Calculated properties

Rb₂EuBe₂F₈ (R3̄m, rhombohedral); PBE+U; highest spin moment of any atom: 6.740 Bohr magnetons
TiCr₂O₆ (P4₂/mnm, tetragonal); PBE+U; highest spin moment of any atom: 2.390 Bohr magnetons
Ti₄MnBi₂ (I4/mcm, tetragonal); DFT (PBE); highest spin moment of any atom: 0.790 Bohr magnetons
NiZnGe2O6 (C2/c); PBE+U; highest spin moment of any atom: 1.800 Bohr magnetons
CsCo₂F₅ (Imma, orthorhombic); PBE+U; highest spin moment of any atom: 2.790 Bohr magnetons
Fe₃NiO (Pm3̄m, cubic), cell parameters taken from Fe₃NiN; DFT (PBEsol); highest spin moment of any atom: 2.168 Bohr magnetons
NaV6O15 (Cm); r2SCAN meta-GGA; highest spin moment of any atom: 0.470 Bohr magnetons
AgCrOF₃ (P2₁, monoclinic); r2SCAN meta-GGA; highest spin moment of any atom: 2.580 Bohr magnetons
ilmenite-type manganese metastannate (R3̄, rhombohedral), +0.75% shear deformation between [112̄0] and [0001]; DFT (PBEsol) (remark: not the ground state); highest spin moment of any atom: 4.435 Bohr magnetons; elastic strain energy: 0.076 meV per atom; shear component of the stress tensor: 0.280 GPa
Sr₂HfMnO₆ (P4/mmm, tetragonal), (001) biaxial strain, ε = +1.2%; DFT (PBEsol) (remark: not the ground state); highest spin moment of any atom: 2.710 Bohr magnetons; elastic strain energy: 4.019 meV per atom; half-trace of the in-plane stress tensor (compression negative): 4.353 GPa
Cs₂MnO₂ (Ibam, orthorhombic); PBE+U; highest spin moment of any atom: 4.460 Bohr magnetons
LaFe₃O₆ (P3m1, trigonal); r2SCAN meta-GGA (remark: not the ground state); highest spin moment of any atom: 4.145 Bohr magnetons
Mn₂Pb₅BiO₁₀ (I4/mmm, tetragonal); r2SCAN meta-GGA; highest spin moment of any atom: 3.400 Bohr magnetons
α-iron phosphate; DFT (PBE) (remark: not the ground state); highest spin moment of any atom: 3.973 Bohr magnetons [expt.: FePO4 (Pnma): ordered moment = 4.15 μB (for Fe, at 2 K, by neutron diffraction, on a powder)]
Rb₃Mn₂O₂F₇ (C2/c, monoclinic); PBE+U; highest spin moment of any atom: 2.820 Bohr magnetons
Ni₇Cu₆Ge₂ (Fd3̄m, cubic); DFT (PBE); highest spin moment of any atom: 0.000 Bohr magnetons